Compound; Space group; System; Theory; Remark; Result; experiment
TiGeO4; I41/amd; -; DFT-HSE06; -; electron effective mass 2.65 m0; -
hexagonal silicon(IV) oxide; P6222; -1.6% uniaxial strain along [0001]; BKS (force field); -; volume 13.8 Å3/atom; unstrained SiO2 (P6222): volume = 13.23 Å³/atom (diffraction)
RuNi5Si6; Pmm2; -; WC; -; formation energy from the elements -0.54 eV/atom; -
Ta3Zr3VBi2; P-62m; -; DFT-PBEsol; -; formation energy from the elements -0.09 eV/atom; -
monoclinic TiAl6; C2/m; -; DFT-PBEsol; -; "unit-cell edge length a 9.604 Å; lattice constant b 2.834 Å; c lattice constant 8.449 Å; mass density 3.065 g/cm³; avg. NN distance r_NN 2.756 Å; conventional unit cell angle β 98.71 °"; -
magnesium aluminium oxide spinel; -; -1.5% biaxial strain in the (110) plane; DFT-r2SCAN; -; electron effective mass 0.40 m0; -
monoclinic Na2PbI4; P2/m; -; SCAN+rVV10; doubtful: it includes the strain energy of another functional's geometry; E − E(Cmmm ordering) 38.30 meV atom⁻¹; -
BaCaRh4In2; P2/m; +1.2% biaxial strain in the (001) plane; DFT-r2SCAN; -; "maximum distance from In to its first-shell neighbors 2.708 Å; lattice strain Δd/d_0 of the (001) planes -1.077 %"; -
tetragonal Pt2Ag3; I4/mmm; on the lattice of Pt2Pd3; DFT-r2SCAN; -; "elastic stiffness coefficient c33 287.0 GPa; elastic stiffness coefficient c44 100.7 GPa; Hill-averaged Poisson ratio 0.379; longitudinal sound velocity v_l (polycrystalline) 4.570 km/s; polycrystalline shear wave velocity 2.020 km/s; Θ_D (elastic) 275.2 K"; -
tetragonal Cd2PbSiSb4; I-42m; -; DFT-r2SCAN; -; volume 33.4 Å3/atom; -
trigonal Ba6NiAg; P-31c; -; PET-OMat-S (machine-learned potential); without LO-TO splitting; highest Γ-point phonon frequency 107 1/cm; -
triclinic C7H7NO3S; P-1; at 6 GPa; G0W0+BSE; -; "E_b (lowest direct exciton) 1.125 eV; lowest dipole-allowed exciton energy 3.026 eV; refractive index at 589 nm including excitonic effects 2.046"; -
SrTi2HfO6; P-6m2; on the lattice of SrAl2HfO6; rMS-RPBEl; -; "electronic density of states near the Fermi level (within about 0.2 eV) 0.725 states/eV per atom; electron spin polarization in an energy window around E_F 87.71 %; largest atomic spin magnetic moment 0.862 μB"; -
tetragonal MnLa2C2; I4/mmm; -; DFT-PBEsol; -; formation energy from the elements 0.06 eV/atom; -
Ca2GeO4; I4/mmm; at 16 GPa; DFT-HSE06; -; "unit-cell edge length a 3.616 Å; c lattice constant 11.47 Å; mass density 4.802 g/cm³; avg. NN distance r_NN 1.933 Å"; Ca2GeO4 (K2NiF4 type, I4/mmm) at ambient pressure: a = 3.7, c = 11.88 Å (298 K, X-ray powder diffraction), density = 4.42 g/cm³ (298 K, X-ray density, X-ray powder diffraction)
C10H6I6N2O2; P-1; -; evGW0@PBEsol; -; theoretical minimum direct energy gap 2.916 eV; -